Calculated properties

## NbO₅Ta in Cc
r2SCAN+rVV10 results
density: 7.08 g/cm³
energy above competing phases: 0 meV/atom
cohesive energy: 7.23 eV/atom

## CK₄O₃Te₂ in P3̄m1
r²SCAN results
volume: 26.9 Å³/atom

## K₄O₅Rh in I4
HSE06 results
theoretical least direct gap: 2.19 eV
density: 3.17 g/cm³

## KAuTe2 in P4/mbm
HSEsol results
theoretical least direct gap: 1.59 eV
density: 6.19 g/cm³
energy above competing phases: -5 meV/atom

## MnPtTe₃ in P3̄m1
r2SCAN+rVV10 results
formation energy: -0.42 eV/atom

## spinel CoCr2O4 in Fd-3m
r2SCAN+rVV10 results
formation energy: -2.17 eV/atom
lab value: formation enthalpy = -1438 kJ/mol (298 K)

## Mg₂Zr₃ in I4/mmm
r²SCAN results
density: 4.67 g/cm³
cohesive energy: 4.10 eV/atom
states at Fermi level: 0.67 per eV per atom

## bixbyite Al₂O₃ in Ia3̄
HSE06 results
theoretical band gap: 7.37 eV
lab value: Al2O3 (α, R-3c): band gap = 8.7 eV (single crystal)

## CuEr₂O₄ in I4/mmm
r²SCAN results
remark: 4f moments left out
net magnetic moment: 0.00 μB/atom

## Eu2Pb in Pnma
r²SCAN results
formation energy: -0.69 eV/atom

## KAgCl4 in I4/mcm
PBE results
density: 2.57 g/cm³
energy above competing phases: 22 meV/atom
cohesive energy: 2.41 eV/atom

## Nb₂Ni₃Si Laves phase
r²SCAN results
density: 8.35 g/cm³
energy above competing phases: 6 meV/atom
cohesive energy: 5.75 eV/atom
states at Fermi level: 0.59 per eV per atom

## Na2AgAs in Cmcm
PBE results
volume: 23.4 Å³/atom
lab value: Na2AgAs (C2221): volume = 22.60 Å³/atom (diffraction)

## CsKNaSb in P3̄m1
PBE results
density: 3.05 g/cm³
energy above competing phases: -6 meV/atom
cohesive energy: 1.77 eV/atom

## La₃Zn₁₁ in Immm
PBE results
volume: 19.8 Å³/atom

## I₂La₂Te in P3̄m1
PBE results
net magnetic moment: 0.00 μB/atom